Calculated properties

compound	space group	system	method	remark	result	measured
Cd4Zn3S7	R3m	-	PBEsol	-	volume per atom 22 Å3/atom	-
Ru3CoY2P4	C222	+2% biaxial strain in the (001) plane, other dimensions held	r2SCAN	without LO-TO splitting	highest-frequency Γ mode without LO–TO splitting 403 cm^-1	-
PdMoZr2	P4/mmm	-	BEEF-vdW	-	direction-averaged ρλ 13.89 10⁻¹⁶ Ω m²; basal-plane ρλ 13.07 10⁻¹⁶ Ω m²; ρ0λ along c 15.88 10⁻¹⁶ Ω m²; ν_VRH 0.344; speed of sound (longitudinal, polycrystalline) 4.917 km s⁻¹; polycrystalline shear wave velocity 2.397 km s⁻¹	-
wurtzite ZnO	P63mc	+2% uniaxial strain along [11-20]	r2SCAN	without LO-TO splitting	highest-frequency Γ mode without LO–TO splitting 538 cm^-1	ZnO (P63mc): highest zone-centre phonon = 552 cm⁻¹ (the silent B1 mode, at 10 K, by inelastic neutron scattering, on a single crystal)